How well do first-principles methods describe Ti2Cu3 (I4/mmm)?

Volume: experiment: 13.77 Å³/atom (diffraction) | calculated: SevenNet-l3i5 (machine-learned potential) 13.95 Å³/atom; r²SCAN 13.64 Å³/atom; HSE06 13.91 Å³/atom; GGA-PBEsol 13.37 Å³/atom; MACE-MPA-0 (machine-learned potential) 14.06 Å³/atom; EAM (force field) 14.22 Å³/atom; PET-OMat-S (machine-learned potential) 13.92 Å³/atom
Lattice constant a: experiment: 3.13 Å; 3.14 Å (diffraction) | calculated: GGA-PBEsol 3.09 Å; r²SCAN 3.099 Å
Lattice constant c: experiment: 13.95 Å | calculated: GGA-PBEsol 14.03 Å; r²SCAN 14.21 Å
Formation energy: experiment: -46.8 kJ/mol, or -0.09701 eV/atom (formation enthalpy, calorimetry) | calculated: PET-OMat-S (machine-learned potential) -0.079 eV/atom; MACE-MPA-0 (machine-learned potential) -0.062 eV/atom; r²SCAN -0.097 eV/atom; GGA-PBEsol -0.091 eV/atom